At the r²SCAN+rVV10 level, rhombohedral InF3 (indium trifluoride) [R-3c, No. 167] shows a cohesive energy per atom of 4.16 eV/atom. In experiments on InF3 (R-3c), the cohesive energy is 4.31 eV per atom (heats of formation). According to r²SCAN, orthorhombic GaS9SbTb4 [Aea2, No. 41] has an a of 13.535 Å, a unit cell dimension b of 13.895 Å and a lattice parameter c of 14.151 Å. Measurements on it find a = 13.53, b = 13.85, c = 14.05 Å (293 K, diffraction, on the paper's own axes). At the r²SCAN+rVV10 level, tetragonal AgTi2 [I4/mmm, No. 139] shows a V/N of 17 Å³/atom. At the GGA-PBE level, luberoite (Pt5Se4) shows a formation energy from the elements of -0.3 eV/atom. In experiments on it, the formation enthalpy is -241.67 kJ/mol. At the rev-vdW-DF2 level, delta-molybdenum mononitride [P63mc, No. 186] shows a V/N of 10 Å³/atom. As measured, it has a volume of 10.01 Å³/atom (diffraction). According to rev-vdW-DF2, tetragonal Ag2KS4Sb [I-42m, No. 121] has an a of 6.865 Å and a lattice parameter c of 8.506 Å. Experimentally, it has a = 6.886, c = 8.438 Å (crystal structure determination). According to HSE, spinel-type dipotassium tetracyanozincate has a bulk modulus of 17 GPa. According to PET-OMATPES (a learned potential that was trained on r²SCAN), at its own relaxed structure and not DFT's, YCu [Pm-3m] has a formation energy from the elements of -0.2 eV/atom. Experiment gives YCu (Pm-3m) a formation enthalpy of -39 kJ/mol, or -0.2 eV/atom.